[PBEsol] ScSi2NbO8 [No. 119], neutral Si vacancy (V_Si) (site 2 of 2), 36-site supercell, all Δμ = 0 relative to the elemental phases: E_f = 11.44 eV
[PBEsol] Pb5Sn3Se8 [No. 10], neutral Se antisite on the Pb site (Se_Pb) (site 3 of 3), 32-site supercell, all Δμ = 0 relative to the elemental phases (remark: doubtful): E_f = 2.17 eV
[PBEsol] In2GaN3 [Pm], neutral N vacancy (site 4 of 6), 24-atom cell, from the pure elements: E_f = 2.00 eV
[PBE] Al3InPAs3 [No. 38], neutral P antisite on the Al site (P_Al) (next to 4 As), 32-site supercell, all Δμ = 0 relative to the elemental phases (remark: doubtful: it includes the strain energy of another functional's geometry): E_f = 2.62 eV
[AM05] α-Al2S3 [P61], neutral O interstitial, 30-atom cell, Al-rich (remark: doubtful: it includes the strain energy of another functional's geometry): E_f = -1.51 eV
[EAM (force field)] Al [Fm-3m], neutral Al vacancy, 36-atom cell, from the pure elements: E_f = 0.69 eV [experiment: Al (Fm-3m): vacancy formation energy = 0.66 eV (by positron annihilation)]
[PBE] ordered Ge2.5Si0.5N4 [No. 216], neutral N vacancy (V_N) (next to 3 Ge and 1 Si), 28-site supercell, all Δμ = 0 relative to the elemental phases: E_f = 3.02 eV
[PW91] FeB-type TiSi [Pnma], neutral H interstitial, 32-atom cell, Si-rich (remark: doubtful: it includes the strain energy of another functional's geometry): E_f = 0.22 eV
[PBE+D3(BJ)] Se [No. 152], neutral O interstitial defect (O_i), 27-site supercell, all Δμ = 0 relative to the elemental phases: E_f = 0.06 eV
[PET-OMAD-S (machine-learned potential)] Cu6AlSn [No. 25], neutral Cu vacancy (V_Cu) (site 2 of 4), 32-site supercell, all Δμ = 0 relative to the elemental phases: E_f = 0.66 eV
[PBEsol] AgGaSn2O6 [R3], neutral Ga-on-Ag antisite, 40-atom cell, from the pure elements (remark: doubtful: it includes the strain energy of another functional's geometry): E_f = -1.96 eV
[r²SCAN+D3(BJ)] PdTaNbS6 [No. 8], neutral S vacancy (V_S) (site 1 of 6), 27-site supercell, all Δμ = 0 relative to the elemental phases: E_f = 2.81 eV